NiAs2 in #225 by MACE-MPA-0 (machine-learned potential) => cell volume per atom 17 Å3/atom [measured: NiAs2 (Pnnm): volume = 16.29 Å³/atom (diffraction)]